Computed values

WMoS2Se2 (P-6m2) was studied in LDA (remark: doubtful: it includes the strain energy of another functional's geometry), where its ΔEf equals -0.83 eV per atom. hexagonal BiTeCl (P63mc) (+2% biaxial strain in the (0001) plane) was studied in LDA, where its total energy per atom referenced to zero strain equals 3.496 meV/atom and its mean in-plane stress σ∥ (positive = tensile) equals 0.971 GPa. Within PBEsol, tetragonal TaO2Cl (P4/mmm) is found to have an atomic volume of 18.2 Å³ per atom. Within PBE, cubic Co2FeAl (Fm-3m) is found to have an a of 5.711 Å, a density ρ of 7.157 g/cc, a mean nearest-neighbor separation of 2.473 Å, a minimum first-shell distance around Co of 2.473 Å and a first-shell Co bond distance (max.) of 2.473 Å. Measurements on it find a = 5.73 Å (bulk). tetragonal SiTa (I-4m2) was studied in LDA, where its DOS near EF (about ±0.2 eV) equals 0.506 states/eV per atom. In3PAsSb (P3m1) was studied in SevenNet-l3i5 (machine-learned potential), where its wavenumber of the lowest-lying optical phonon at the Brillouin zone centre (negative if imaginary) equals 33.70 cm-1. Within PBE, trigonal TaWCN (P31m) (on the lattice of TaNbCN) is found to have a DOS near EF (about ±0.4 eV) of 0.125 states/eV per atom. Within PBE, Ca2Ni3O5 (Immm) is found to have a density ρ of 4.946 g/cc, a mean nearest-neighbor separation of 2.025 Å, an a of 3.164 Å, a unit-cell edge length b of 3.914 Å, a length of lattice vector c of 18.23 Å and a d_avg (Ni site to first-shell neighbours) of 1.985 Å. monoclinic RuNiSi2 (P21) (-1.6% uniaxial strain along [001]) was studied in PBEsol, where its atomic volume equals 11.9 Å³ per atom. Ba2In2O5 (Ima2) was studied in PBE+D3, where its calculated minimum direct band gap equals 0.821 eV. In experiments on it, the optical gap is 2.94 eV (at an unstated temperature, by diffuse reflectance spectroscopy, on a polycrystal). Within PBEsol, Sr2MgGe2O7 (P-421m) (+1% uniaxial strain along [001], other dimensions held) is found to have a me* of 0.40 m_0. orthorhombic RuIr2NbO8 (Cmm2) was studied in SevenNet-l3i5 (machine-learned potential), where its bulk modulus equals 226 GPa.